Task: estimate the TASK result for monoclinic SnPtS2Se (No. 12).
Answer: calculated band gap 1.40 eV

Q: What does PET-MAD-S 1.6 (machine-learned potential) give for hexagonal GaInBP3 (No. 186)?
A: The volume is 18.9 Å³/atom.

Task: estimate the r2SCAN+rVV10 result for monoclinic MoOBr2I2 (No. 12).
Answer: volume 27.8 Å³/atom

Q: What does HISS give for cubic Cr3NbC4 (No. 221)?
A: The bulk modulus is 270 GPa.

Q: What does DFT-r2SCAN give for rhombohedral ordered Mg0.25Cd0.5Zn0.25O (No. 160) (shear strain of +5.4% between the [0001] and [11-20] directions)?
A: The calculated band gap is 0.54 eV.

Q: What does BLYP give for NiZn2Si (I4/mmm)?
A: The calculated band gap is 0.00 eV.

Q: What does DFT (LDA) give for tetragonal ordered Ga0.6In0.4Bi (No. 119)?
A: The volume is 32.9 Å³/atom.

Task: estimate the revPBE0 result for Pb4HgS5 (R-3m) (remark: without LO-TO splitting).
Answer: highest zone-center phonon frequency 242 cm-1

In experiments on LiTaO3 (R3c), the electronic permittivity is 4.5 (single crystal, in the basal plane, 300 K, infrared reflectivity fit) and the refractive index is 2.175 (single crystal, at 589 nm).
Task: estimate the DFT-PBEsol result for monoclinic lithium tantalate (LiTaO3) (No. 12).
Answer: lowest optical phonon at the zone centre (negative if imaginary) -25.47 cm⁻¹, mean electronic relative permittivity 4.133 and long-wavelength refractive index (mean over directions) 2.033

As measured, Cu2CdGeS4 (Pmn21) has a volume of 19.85 Å³/atom (diffraction).
Task: estimate the DFT-PBEsol result for stannite copper cadmium germanium sulfide.
Answer: volume 19.4 Å³/atom

Q: What does DFT-HSE06 give for tetragonal InPt2Ti (No. 123)?
A: The lowest optical phonon at the zone centre (negative if imaginary) is 79.13 cm⁻¹.

Task: estimate the DFT-r2SCAN result for tetragonal LaCaBa10 (No. 139) ((100) biaxial strain, ε = +1%) (remark: without LO-TO splitting).
Answer: highest zone-center phonon frequency 108 cm-1

Q: What does DFT-PBEsol give for trigonal Hg3Cd3S2Se4 (No. 156)?
A: The elastic constant C44 is 12.49 GPa, the Poisson's ratio (Hill average) is 0.375, the longitudinal speed of sound in a polycrystal is 3.313 km/s, the transverse speed of sound in a polycrystal is 1.481 km/s and the elastic Debye temperature is 165.1 K.

In the lab, BeO (P63mc) shows a Poisson's ratio of 0.26 (ceramic, 99.5% BeO), a longitudinal speed of sound of 12.16 km/s (298 K) and a Debye temperature of 1173 K. In the lab, BeO (wurtzite, P63mc) shows a transverse speed of sound of 7.279 km/s (298 K, Hill average of single-crystal elastic constants, ultrasonic pulse).
Task: estimate the DFT-r2SCAN result for BeO (P42/mnm).
Answer: elastic constant C33 482.4 GPa, elastic constant C44 139.0 GPa, Poisson's ratio (Hill average) 0.229, longitudinal speed of sound in a polycrystal 11.62 km/s, transverse speed of sound in a polycrystal 6.894 km/s and elastic Debye temperature 1180 K

Q: What does DFT-PBEsol give for tetragonal AlGaAu2Ca (No. 119)?
A: The lowest optical phonon at the zone centre (negative if imaginary) is 60.14 cm⁻¹, the resistivity from phonons at 300 K (in the basal plane) is 14.33 μΩ cm, the resistivity from phonons at 300 K (along c) is 22.02 μΩ cm, the electron-phonon coupling constant λ is 0.596 and the electrons' mean free path at 300 K is 6.819 nm.

Task: estimate the DFT-HSE06 result for SrTaIr (P4/nmm).
Answer: calculated band gap 0.00 eV